When wurtzite MnS (external pressure of 1.5 GPa) is calculated with BLYP (remark: not the ground state), the average volume per atom is 23.1 Å³ per atom. Measurements on MnS (F-43m) at ambient pressure find a volume of 21.95 Å³/atom (diffraction).